seifertite (silica); r2SCAN0; calculated min. direct gap 9.70 eV; density ρ 4.44 g cm⁻³; vs experiment: density = 4.3 g/cm³ (seifertite); SiO2 (P42/mnm): optical gap = 8.75 eV (single crystal, 290 K, optical absorption threshold)